Computed values

Mn2Sr5Na4Te9 (I4/mmm, #139) by DFT-r2SCAN → E_f -1.5 eV per atom
ZnSO4 (I-4, #82) by DFT-PBE → E_f -1.4 eV per atom [experiment: ZnSO4 (Pnma): formation enthalpy -983 kJ/mol, or -1.698 eV/atom (powder, standard thermochemical table)]
SrSeO3 (P213, #198) by DFT-r2SCAN → E_f -2.0 eV per atom [experiment: SrSeO3 (phase not stated): formation enthalpy -1051.8 kJ/mol (298.15 K, reaction calorimetry)]
BiAgNa2O4 (P2/m, #10) by DFT-r2SCAN → E_f -1.2 eV per atom
Lu2PbSrO6 (R3, #146) by DFT-r2SCAN → E_f -2.8 eV per atom
Sr2Lu6O11 (Fdd2) by DFT-HSE06 → E_f -3.4 eV per atom
YCuSn (P63/mmc) by DFT-r2SCAN → E_f -0.6 eV per atom
Pb2Cs2O3 (R-3m, #166) by r2SCAN+rVV10 → E_f -1.4 eV per atom